Simulation summary

* AlInO$_{3}$ (space group R3m): PBE+D3(BJ) formation energy from the elements -2.34 eV/atom
* metallic rhodium: DFT (r2SCAN) volume per atom 13.8 Å3/atom; vs experiment: volume = 13.75 Å³/atom (diffraction)
* tetragonal perovskite lead titanium oxide, -0.5% biaxial strain parallel to (110): DFT (PBEsol) lowest ω$_{opt}$(Γ) (< 0 if imaginary) 87.33 cm^-1, average high-frequency dielectric constant 7.250, static refractive index n(0) averaged over directions 2.692; vs experiment: unstrained PbTiO3 (P4mm): electronic permittivity = 6.25, refractive index = 2.668 (ceramic, at 633 nm, 300 K, ellipsometry)
* ordered Ge$_{0.25}$Sn$_{0.75}$O (space group P4mm): rev-vdW-DF2 theoretical minimum vertical band gap 1.591 eV
* VMg$_{14}$Na (space group P$\bar{6}$m2), -0.8% biaxial strain parallel to (0001): DFT (PBEsol) density of states within about 0.4 eV of the Fermi energy 0.519 states/eV per atom, spin polarization near E$_{F}$ 11.45 %, largest local magnetic moment (spin contribution) 2.549 μ_B, strain energy 0.845 meV per atom, average of the two in-plane principal stresses (tension taken as positive) -0.708 GPa
* NaLiNb2O6 (space group Cmmm): DFT (PBE) formation energy from the elements -2.48 eV/atom
* InNaS$_{2}$ (space group R$\bar{3}$m), +2% biaxial strain parallel to (0001): DFT (PBEsol) volume per atom 21.3 Å3/atom; vs experiment: unstrained InNaS2 (R-3m): volume = 20.76 Å³/atom (diffraction)
* ilmenite-type MnSnO3 (space group R-3), at 6 GPa: DFT (PBEsol) volume per atom 11.5 Å3/atom; vs experiment: MnSnO3 (R-3) at ambient pressure: volume = 12.02 Å³/atom (diffraction)
* manganese(II) selenide (space group Cmc2$_{1}$): BLYP+U net spin moment 0.00 μB per atom
* PtZrS$_{2}$Se$_{2}$, free-standing 2D crystal, under an in-plane biaxial strain of +1.5%: HSE06@PBE (remark: doubtful) ionization potential (IP) 5.99 eV
* ReWS3Se (space group P3m1): LDA (VWN) electronic density of states at the Fermi level N(E$_{F}$) 0.516 states/eV per atom, largest local magnetic moment (spin contribution) 0.300 μ_B
* VHfC (space group P3m1): DFT (r2SCAN) volume per atom 13.5 Å3/atom